DFT results

When samarium mononitride (SmN) [Fm-3m] is calculated with HISS (remark: doubtful: the run may have ended in a false, metastable or unconverged electronic or spin state), the largest spin moment on one atom is 5.234 μB. Measurements on SmN (Fm-3m) find an ordered moment of 0.035 μB (for Sm).